Computed values

compound; space group; case; method; volume [Å³/atom]; experiment
trigonal TiSi7C8; P3m1; -; SevenNet-0 (machine-learned potential); 10.8; -
trigonal VSnS4; P3m1; (0001) biaxial strain, ε = -0.5%; PBE+D3(BJ); 19.7; -
monoclinic Ga2Al3P2As3; Cm; (001) biaxial strain, ε = +2.4%; DFT (PBE); 23.1; -
trigonal GaAl5P3As3; P3m1; -; DFT (PBEsol); 21.6; -
alpha-BeI2; Ibam; +0.8% uniaxial strain along [001]; MACE-MPA-0+D3(BJ) (machine-learned potential); 32.4; unstrained BeI2 (Ibam): volume 34.29 Å³/atom (diffraction)
HfZr4N5; I4/m; -; DFT (PBE); 12.0; -
hexagonal La2Cu9Ni3As7; P-6; -; DFT (PBE); 15.9; -
orthorhombic AuAg2Bi2; Cmce; -; r2SCAN meta-GGA; 23.6; -
Na3PS4; P-421c; -; DFT-LDA; 19.7; volume 21.44 Å³/atom (300 K, diffraction)
rhombohedral Ta3MoO6; R3; -; PET-OMAD-S (machine-learned potential); 11.1; -
rhombohedral GaS (gallium(II) sulfide); R3m; +2.4% strain applied along the [0001] axis; PET-OMAD-S+D3(BJ) (machine-learned potential); 20.6; unstrained GaS (P63/mmc): volume 21.57 Å³/atom (diffraction)
Sn3C2Ge; I-4m2; +0.75% uniaxial strain along [110]; PET-OMAD-S (machine-learned potential); 19.6; -
tetragonal CaSrSn2O6; P4/mmm; under 8 GPa; DFT (PBEsol); 12.6; -
rhombohedral Hf4WC5; R-3m; (0001) biaxial strain, ε = +1%; MACE-MPA-0 (machine-learned potential); 12.2; -
trigonal ScAlN2; P-3m1; -; DFT-LDA; 9.5; -
HfPtSe2Te2; P2/m; at 2 GPa; PBE+D3(BJ); 23.7; -